Simulation summary

SnSi7 (P3m1), +1.2% biaxial strain in the (0001) plane | MS-B86bl | volume per atom: 22.4 Å3/atom
HfTaSi2O7 (C2, no. 5) | hybrid DFT (HSE06) | volume per atom: 11.8 Å3/atom
BiGaO3 (Cm) | DFT-PBEsol | lowest q = 0 optical phonon frequency ν_opt (minus sign if imaginary): 69.50 cm^-1 | mean high-frequency relative permittivity: 5.699 | n_∞ (orientational average): 2.387
Ti2AlN (R-3m) | hybrid DFT (HSE06) (remark: doubtful: it includes the strain energy of another functional's geometry) | ΔE_f: -1.20 eV per atom
WGe5C6 (C222, no. 21) | hybrid DFT (HSE06) | ΔE_f: 0.61 eV per atom
Ge3S2Se4 (P-3m1, no. 164) | r2SCAN+rVV10 | lowest q = 0 optical phonon frequency ν_opt (minus sign if imaginary): 19.61 cm^-1
TaCoRh (C2/m, no. 12) | DFT-PBEsol | volume per atom: 13.6 Å3/atom
NiPd3O4 (Fmmm, no. 69) | SCAN+rVV10 (remark: doubtful: it includes the strain energy of another functional's geometry) | E_mix (ref. PdO and NiO, both P42/mmc): 13.66 meV per atom
MnRh2Ga (Fm-3m), +0.75% uniaxial strain along [001] | r2SCAN+rVV10 | volume per atom: 13.5 Å3/atom
V3CrMo (Cmcm, no. 63) | MS2 (remark: doubtful: it includes the strain energy of another functional's geometry) | E_mix (ref. V3Cr2 and V3Mo2, both I4/mmm): 31.72 meV per atom
defect chalcopyrite manganese selenogallate, -3.6% biaxial (001) strain at constant perpendicular cell length | B3LYP | lowest q = 0 optical phonon frequency ν_opt (minus sign if imaginary): 77.23 cm^-1
Sc2ZrGaC (P4/mmm, no. 123) | hybrid DFT (HSE06) | ΔE_f: -0.78 eV per atom
Ba3CaS4 (Cmmm) | hybrid DFT (HSE06) | calculated bandgap: 3.08 eV
TiIrRhCu (F-43m, no. 216) | HSE12s | DOS near E_F (about ±0.2 eV): 0.435 states/eV per atom | mean Fermi velocity ⟨v_F⟩: 6.424 10⁵ m/s
PtB (platinum monoboride) (I4/mmm, no. 139) | BLYP | DOS near E_F (about ±0.2 eV): 0.124 states/eV per atom
MgBiSe2Br (C2/m, no. 12) | M06-SX | calculated bandgap: 2.77 eV
KNaAl2Si2 (P4mm, no. 99) | SevenNet-0 (machine-learned potential) | second-order elastic constant C44: 12.53 GPa | Poisson's ratio (Hill): 0.253 | polycrystalline longitudinal sound velocity: 4.446 km/s | polycrystalline shear wave velocity: 2.558 km/s | elastic Debye temperature θ_D: 293.1 K
SrRhO3 (Imma) | hybrid DFT (HSE06) | magnetic moment per atom: 0.20 μB per atom
LaRu2Ga2 (I4/mmm, no. 139) | DFT (r2SCAN) | volume per atom: 18.8 Å3/atom
TiPd2Sb (P4/mmm, no. 123) | MS-B86bl | calculated bandgap: 0.00 eV
K2PbSnSb2 (P3m1, no. 156), at the lattice parameters of K2PbSnAs2 | PET-OMat-S (machine-learned potential) | lowest q = 0 optical phonon frequency ν_opt (minus sign if imaginary): 34.90 cm^-1
YZrB4 (P6/mmm, no. 191), (1+1) SL | DFT-PBEsol | ΔE_f: -0.87 eV per atom
ScInBiO2 (I4mm, no. 107), +2.4% (001) biaxial strain | vdW-DF | DOS near E_F (about ±0.2 eV): 0.241 states/eV per atom
L12 TiPd3 (Pm-3m) | hybrid DFT (HSE06) | volume per atom: 14.7 Å3/atom; vs lab value: volume 13.94 Å³/atom (diffraction)